First-principles data

[DFT-PBEsol] Li4SrN2 (No. 141): volume = 13.6 Å³/atom
[DFT-PBE] wurtzite zinc oxide (No. 186), (10-10) surface, film thickness 14.2 Å: average nearest-neighbor distance ⟨d_NN⟩ = 1.952 Å, vertical distance between the film's topmost and bottommost nuclei = 12.28 Å, minimum interatomic distance = 1.863 Å
[DFT-PBE] Si2GeSn (No. 160): calculated band gap = 0.00 eV
[HSE06+D3(BJ)] 2H beta-gallium selenide, 2D sheet, thickness of 2 layers: calculated band gap = 2.37 eV; vs measured: GaSe (P63/mmc): band gap 3.5 eV (film, doped, 1 layer, 77 K, scanning tunnelling spectroscopy)
[DFT-PBE] InAlNSb (No. 160), (11-20) surface, film thickness 5.9 Å: average nearest-neighbor distance ⟨d_NN⟩ = 2.121 Å, vertical distance between the film's topmost and bottommost nuclei = 4.995 Å, minimum interatomic distance = 1.802 Å
[DFT-PBEsol] HZO (HfZrO4) (No. 7), (010) surface, film thickness 10.1 Å: CBM depth below vacuum = 3.67 eV
[MACE-MPA-0 (machine-learned potential)] Mg2GeSiO6 (No. 146), neutral missing O atom (v_O) (site 1 of 2), 40 atoms per supercell, pure elements as reference: formation energy E_f = 6.55 eV
[SevenNet-l3i5 (machine-learned potential)] CdZnSeTe (No. 160), neutral missing Cd atom (v_Cd), 28 atoms per supercell, pure elements as reference: formation energy E_f = 2.21 eV